Computed values

formula  symmetry  system  functional  bulk modulus [GPa]  experimental value
B1 scandium nitride  -  -  GGA-PBEsol  213  bulk modulus 221 GPa (powder, synchrotron XRD in a diamond anvil cell to 53.9 GPa)
ZrV3Si4  Pm, no. 6  -  PET-OMat-S (machine-learned potential)  159  -
NaRb3H4  C2, no. 5  -  PET-MAD-S 1.6 (machine-learned potential)  14  -
nickel oxide (NiO)  R-3m, no. 166  -  CHGNet 0.3.0 (machine-learned potential)  137  bulk modulus 203 GPa (powder, synchrotron x-ray diffraction to 8 GPa)
1T-hafnium diselenide  -  -  optB88-vdW  34  -
hexagonal diamond Si  P63/mmc  -  CHGNet 0.3.0 (machine-learned potential)  84  Si (Fd-3m): bulk modulus 98.8 GPa (300 K)
TiMoHf2  Fm-3m, no. 225  -  GGA-PBE  131  -
rock-salt YAs  Fm-3m  -  GGA-PBEsol  83  -
rutile GeO2  P42/mnm  at 5 GPa  r²SCAN  279  GeO2 (rutile type, P42/mnm): bulk modulus 265 GPa (K' fixed at 4, high-pressure X-ray diffraction)
BaSnO2  P4mm, no. 99  -  PET-OMat-S (machine-learned potential)  45  -
Ir2Pd2GeSi  P3m1, no. 156  -  PET-OMat-S (machine-learned potential)  152  -
B20 CoSi  P213  -  GGA-PBE  219  bulk modulus 207 GPa
Sn2GeSiO8  Pm, no. 6  -  GGA-PBEsol  220  -
Cs2NaInF6  Fm-3m  -  PET-OMat-S (machine-learned potential)  33  -
Hf2TiC2N  P-3m1, no. 164  -  MACE-MPA-0 (machine-learned potential)  247  -
HfTeO4  Cmmm, no. 65  -  MACE-MPA-0+D3(BJ) (machine-learned potential)  184  -
NbFe6Si6  P6/mmm, no. 191  -  SevenNet-0 (machine-learned potential)  199  -
GaAl2As2Bi  P3m1  -  r²SCAN  60  -
Ga2S3  P-3m1  on the lattice of In2S3  PET-OMat-S+D3(BJ) (machine-learned potential)  10  Ga2S3 (Cc): bulk modulus 49 GPa (powder, high-pressure X-ray diffraction data of Lai et al.)
cadmium selenide (CdSe)  P63/mmc, no. 194  -  GGA-PBEsol  71  CdSe (P63mc): bulk modulus 53 GPa
Pb2CuIn  P4/mmm, no. 123  at the lattice parameters of Pt2CuIn  MACE-MPA-0 (machine-learned potential)  343  -
Cu2GaAl2  P3m1  -  MACE-MPA-0 (machine-learned potential)  97  -
CaGa2  Fd-3m, no. 227  -  PET-OMat-S (machine-learned potential)  42  -
AgCuPtSn  F-43m  -  PET-OMat-S (machine-learned potential)  121  -